At the DFT-HSE06 level, zinc cyanamide (space group I-42d) shows a calculated VBM–CBM gap of 4.35 eV.
At the DFT-r2SCAN level, intermetallic Ba2RhPd (space group Pmma) (remark: the magnetic order is undecided) shows a magnetic moment per atom of 0.07 μB/atom.
According to DFT-r2SCAN, germanium arsenide (space group C2/c) has a calculated VBM–CBM gap of 1.44 eV. In experiments on GeAs (monoclinic layered, C2/m), the band gap is 0.8 eV (single crystal, 77 K, scanning tunnelling spectroscopy).
At the r2SCAN+rVV10 level, Cd3AsTe2 (space group Cmc21) shows a magnetic moment per atom of 0.00 μB/atom.
According to DFT-HSE06, chalcopyrite Ga0.5Al0.5As (space group I-42d) has a magnetic moment per atom of 0.00 μB/atom.
According to DFT-r2SCAN, PaPdGa4Ge (protactinium palladium gallium germanide) (space group P4/mmm) has a ΔEf of -0.46 eV atom⁻¹.
At the DFT-r2SCAN level, Ga15V47TiBC16 (space group P1) shows a K0 of 198 GPa.
At the DFT-r2SCAN level, CaTi4SiN3 (space group Cmcm) shows an atomic volume of 13.6 Å3/atom.
According to RPBE, a (010) slab of ScNi4Ge (scandium nickel germanide) (space group Cmmm) (remark: on the ScGe side of (010), nearest to Ge) has a dissociative adsorption barrier of gas-phase N2 (RPBE) of 1.38 eV, a RPBE activation energy for N2* dissociation of 1.58 eV, an ETS for N2 dissociation in RPBE of 1.38 eV and a RPBE dissociative adsorption energy of N2 (adjacent fragments) of 0.11 eV.
According to an estimate of Ce³⁺'s light (r2SCAN+U ΔSCF and a learned potential's force constants), YAl(BO3)2 (space group R-3) has an estimated Stokes shift of the Ce³⁺ emission of 0.22 eV and an estimated FWHM of each of the two Ce³⁺ emission bands at 300 K of 203 meV.
At the DFT-PBEsol level, K2Sc6Te9 (space group P-62m) shows a 300 K nanowire resistivity for a square cross section 8 nm on a side of 67.6 micro-ohm cm.
At the DFT-r2SCAN level, Hf3Si3As2Te (space group Pnma) shows a K0 of 118 GPa.
According to the study of a defect (r2SCAN, along one configuration coordinate), Te-site Sb in Ba3LiSiTe4I3 (space group P63) has a defect Huang-Rhys factor S of 15.6.
At the HSE06+D3 level, Al2GeSe2 (space group P-3m1) shows a magnetic moment per atom of 0.00 μB/atom.
At the DFT-r2SCAN level, a (112)-oriented scheelite-type barium tungstate surface (space group I41/a) shows a surface energy of 0.53 J/m^2.
According to DFT-r2SCAN, K3Y3AgMg4GaSe3S9 (space group P1) has an atomic volume of 25.1 Å3/atom.
At the r2SCAN+U level, trirutile WV2O6 shows an atomic volume of 10.7 Å3/atom. In the lab, it shows a volume of 10.55 Å³/atom (diffraction).
At the DFT-r2SCAN level, SrZr3N4 (strontium zirconium nitride) (space group C2/m) shows an atomic volume of 13.2 Å3/atom.
According to DFT-r2SCAN, Pd2AlO6 (palladium aluminum oxide) (space group P42/mnm) has a density of 6.19 g/cc, an energy relative to the most stable decomposition products of 63 meV per atom, a cohesive energy per atom of 4.36 eV atom⁻¹ and a Fermi-level density of states of 0.29 per eV per atom.
According to r2SCAN+rVV10, SnPb4Cu2Ni4Zr4Mg (space group I-4) has a magnetic moment per atom of 0.00 μB/atom.
At the r2SCAN+rVV10 level, Al3CuPN5 (space group C2221) shows a ΔEf of -1.16 eV atom⁻¹.
At the r2SCAN+rVV10 level, a (032)-oriented Zn3La3As3N2 surface (space group P21/m) shows a surface energy of 0.80 J/m^2.
At the DFT-HSE06 level, Na4P2Se6 (space group P21/c) shows a calculated VBM–CBM gap of 2.83 eV.
According to DFT-r2SCAN, a (130)-oriented Sc5Lu5CaSiO18 surface (space group Cm) has a surface energy of 1.11 J/m^2.
At the DFT-r2SCAN level, intermetallic TiRh (space group P4/mmm) (remark: the magnetic order is undecided) shows a maximum atomic magnetic moment μ_max of 0.28 Bohr magnetons, a magnetization of 0.00 T, a magnitude of the spin polarization at the Fermi level of 0.00 % and a min(E_non-FM) − EFM of -2 meV per magnetic atom.
According to r2SCANh, Ga2Ge2O7 (space group P21/c) has an atomic volume of 11.7 Å3/atom.
At the DFT-r2SCAN level, Mg2Zr5O12 (space group P-1) shows a density of 5.26 g/cc, an energy relative to the most stable decomposition products of 33 meV per atom and a cohesive energy per atom of 7.02 eV atom⁻¹.
At the DFT-r2SCAN level, intermetallic Ca6NiAu5 (space group P4/mmm) shows a ΔEf of -0.65 eV atom⁻¹.
According to DFT-HSE06, ordered Mg0.25Cd0.75S (space group Cmcm) has a calculated VBM–CBM gap of 2.83 eV.
At the DFT-HSE06 level, Ga7Se10 (gallium selenide) (space group R32) shows a calculated VBM–CBM gap of 2.56 eV.
According to r2SCAN+U, Co5O10H4 (space group Pnma) has a maximum atomic magnetic moment μ_max of 0.43 Bohr magnetons, a magnetization of 0.00 T and a min(E_non-FM) − EFM of -4 meV per magnetic atom.
At the r2SCAN+rVV10 level, CsRbSn2I6 (space group P21/m) shows a K0 of 17 GPa.